DFT results

We ran B3LYP on zinc-blende copper monobromide and found that its lattice parameter a is 5.844 Å. Experimentally, it has a = 5.691 Å (zincblende).

We ran PBEsol on monoclinic neodymium dititanate (P2$_1$) and found that its heat of formation is -3.4 eV/atom.

When RbCuZrSe$_3$ (Cmcm) is calculated with revPBE+D3, the lattice parameter a is 3.833 Å, the cell parameter along the b axis is 15.001 Å and the lattice parameter c is 10.077 Å. In experiments on RbCuZrSe3 (Cmcm), a = 3.895 Å (single crystal, 293 K, single-crystal X-ray diffraction, on the paper's own axes).

When sillenite-type Bi$_{12}$GeO$_{20}$ (geometry: r2SCAN) is calculated with r2SCAN0, the calculated electronic band gap is 4.6 eV. Experiment gives it an optical gap of 3.2 eV (sillenite, single crystal, approximate, uncertainty 0.5 eV).

When 6H-B phase of Ba$_3$NiSb$_2$O$_9$ is calculated with r2SCAN, the cohesion energy is 5.02 eV/atom.

We ran BLYP on tetragonal terbium(III) phosphate and found that its C$_{33}$ is 336 GPa, its C$_{44}$ is 65.3 GPa and its C$_{66}$ is 18.0 GPa.

We ran PBE on orthorhombic LaFeO3 (Pnma) and found that its lattice parameter a is 5.653 Å, its cell parameter along the b axis is 7.889 Å and its lattice parameter c is 5.555 Å. In the lab, it shows a = 5.562, b = 7.852, c = 5.554 Å (powder XRD, on the paper's own axes).

When CaMg2 (P63/mmc) is calculated with HSE06+D3, the heat of formation is -0.1 eV/atom. As measured, it has a formation enthalpy of -39.4 kJ/mol (by acid solution calorimetry).